{"formula": "NiAs-type rhodium monotelluride", "xc": "r²SCAN+D4", "calculated energy band gap [eV]": 0.00}
{"formula": "monoclinic H2OSSr", "sg": "P2_1/m", "xc": "r²SCAN+rVV10", "calculated energy band gap [eV]": 4.12}
{"formula": "tetragonal scandium magnesium germanide ScMgGe", "sg": "I4/mmm", "xc": "r2SCAN", "calculated energy band gap [eV]": 0.00}
{"formula": "CaSc2ThO6", "sg": "Pmn21", "xc": "HSE06", "calculated energy band gap [eV]": 5.94}
{"formula": "cubic intermetallic Sc2FeGa", "sg": "Fm-3m", "xc": "r2SCAN", "calculated energy band gap [eV]": 0.00}
{"formula": "trigonal nickel pyrophosphate", "sg": "P-31m", "xc": "HSE06", "calculated energy band gap [eV]": 5.39}
{"formula": "Mg5GeAs2", "sg": "R-3m", "xc": "HSE06", "calculated energy band gap [eV]": 0.98}
{"formula": "β-ferric oxide", "xc": "r²SCAN+U", "calculated energy band gap [eV]": 2.12, "expt.": "band gap = 1.9 eV (β)"}
{"formula": "orthorhombic BPS3", "sg": "P2_12_12_1", "xc": "r²SCAN+rVV10", "calculated energy band gap [eV]": 2.75}
{"formula": "orthorhombic perovskite barium zirconium sulfide", "xc": "HSE06", "calculated energy band gap [eV]": 1.82, "expt.": "band gap = 1.96 eV (orthorhombic perovskite, single crystal, 80 K, photoluminescence)"}
{"formula": "monoclinic silver diphosphide", "sg": "P2_1/c", "xc": "HSE06", "calculated energy band gap [eV]": 1.21}
{"formula": "rhombohedral lutetium tin niobium oxide LuSn2NbO6", "sg": "R-3", "xc": "r2SCAN", "calculated energy band gap [eV]": 2.18}
{"formula": "Gd3Mg5Ag", "sg": "P-62m", "xc": "PBE", "calculated energy band gap [eV]": 0.00}
{"formula": "tetragonal lithium technetium oxide Li3TcO5", "sg": "P4/nmm", "xc": "r2SCAN", "calculated energy band gap [eV]": 1.56}
{"formula": "rhombohedral InSiTe3", "sg": "R-3", "xc": "HSE06", "calculated energy band gap [eV]": 1.40}
{"formula": "beta-strontium cyanamide", "xc": "HSE06", "calculated energy band gap [eV]": 4.35}
{"formula": "RbTa2Se4", "sg": "P-6m2", "case": "no spin", "xc": "PBE", "calculated energy band gap [eV]": 0.00}
{"formula": "orthorhombic manganese titanium oxide MnTiO4", "sg": "Cmmm", "xc": "r²SCAN+U", "calculated energy band gap [eV]": 1.23}
{"formula": "α-CsCl", "sg": "Pm-3m", "xc": "DD-RSH-CAM with spin-orbit coupling", "calculated energy band gap [eV]": 8.56, "expt.": "band gap = 8.2 eV"}
{"formula": "rhombohedral Ba3Cd2Sb2Te2", "sg": "R-3m", "xc": "HSE06", "calculated energy band gap [eV]": 0.69}
{"formula": "cubic F2Hg3S2", "sg": "I2_13", "xc": "HSE06", "calculated energy band gap [eV]": 3.26}
{"formula": "Tl2CuAuTe2", "sg": "Pmn21", "xc": "HSE06", "calculated energy band gap [eV]": 0.58}
{"formula": "monoclinic potassium actinium chloride K4Ac7Cl25", "sg": "Pm", "xc": "HSEsol", "calculated energy band gap [eV]": 5.84}
{"formula": "orthorhombic sodium chromium telluride NaCrTe3", "sg": "Cmcm", "xc": "PBE", "calculated energy band gap [eV]": 0.00}